crystal; symmetry; system; experiment; theory; remark; result
ThRuGaH2; P6_3/mmc, no. 194; (0001)-oriented surface; -; r2SCAN; -; E_surf 1.35 J/m2
Cs2MgBeAs2; Ibam, no. 72; -; -; HSE06; -; "calculated minimum direct energy gap 1.50 eV; bandgap calculated with spin–orbit coupling (SOC) 1.41 eV"
YRhWO6; Pna2_1, no. 33; (310)-oriented surface, on: cation; -; r2SCAN; -; "ΔE_ads(H2O) at a metal/metalloid cation site -1.67 eV; ΔE_ads(NH3) at a metal/metalloid cation site -2.22 eV; adsorption energy difference (H2O minus NH3) at a metal or metalloid cation site 0.55 eV"
Ta2WC3; P-3m1, no. 164; (10-12)-oriented surface; -; r2SCAN; -; electron work function 3.92 eV
BaSr4ZnBeTiN6; P4/nmm, no. 129; -; -; r2SCAN; -; bulk elastic modulus 84 GPa
BaCd18Zn17Se36; P-4m2, no. 115; -; -; HSEsol; -; formation energy from the elements -0.80 eV per atom
Li2AgGaSiS5; P2_1, no. 4; -; -; HSE06; -; formation energy from the elements -0.97 eV per atom
CuH2S4; C2/m, no. 12; (20-1)-oriented surface; -; r2SCAN+rVV10; -; E_surf 0.19 J/m2
Hf12Ti35Be; Amm2, no. 38; -; -; r2SCAN; -; total magnetic moment per atom 0.00 Bohr magnetons per atom
K2Ra2BaO4; R-3m, no. 166; -; -; r2SCAN; -; formation energy from the elements -2.10 eV per atom
Sb4(AsN2)(N3)11; P1, no. 1; treated as non-magnetic; -; r2SCAN+rVV10; -; "D_calc 2.95 g cm⁻³; cohesive energy 3.95 eV per atom"
Ti3Fe3AlSb3; Imm2; (101) surface, no spin; -; r2SCAN; may be polar; E_surf 1.50 J/m2
CdSc4Hf(AsO4)6; C2, no. 5; -; -; r2SCAN; -; "shear modulus 77 GPa; elastic modulus (E) 202 GPa"
PtGa; P2_13, no. 198; (210)-oriented surface; -; r2SCAN; -; E_surf 1.30 J/m2
Ca2BiI; R-3m, no. 166; H_i; -; r2SCAN+rVV10, against HSE06's band edges; -; "donor level below the CBM 1.13 eV; acceptor ionisation energy (EA − EV) 0.45 eV; deepest defect transition level, from the nearer of the VBM and CBM 0.45 eV; formation energy of H_i⁺ at the VBM 0.95 eV"
Cd2SF2; P4_2/nmc, no. 137; -; -; HSE06; -; calculated minimum direct energy gap 2.38 eV
Hg2Nb2O7; C2/c; -; -; r2SCAN; -; bulk elastic modulus 72 GPa
Zr2Cd3; I4/mmm; (001) surface; -; r2SCAN; -; E_surf 0.87 J/m2
TiNbB2; Cmcm, no. 63; dilute solid solution of copper; -; r2SCAN; -; "ΔH_sol(Cu) 2.32 eV; solution enthalpy ΔH_sol of Cu at the solid solubility limit 2.42 eV; change in crystal volume on incorporating a single copper impurity -3.5 Å3; heat of solution at saturation minus that from the element 0.10 eV"
trilithium vanadate; I-42m, no. 121; -; Li3VO4 (Pmn21): volume = 10.65 Å³/atom (diffraction); r2SCAN+U; -; atomic volume 10.5 Å3/atom
LiZn8Be6AlS16; P1, no. 1; -; -; HSE06; -; calculated energy gap 4.47 eV
KCu7Mn4Ge4Se16; P1, no. 1; -; -; HSE06; -; total magnetic moment per atom 0.00 Bohr magnetons per atom
Ir3Pt5P3; R3m; -; -; r2SCAN; -; formation energy from the elements -0.32 eV per atom
V47CrGa15BC16; Pm; (100) surface; -; r2SCAN; -; E_surf 2.87 J/m2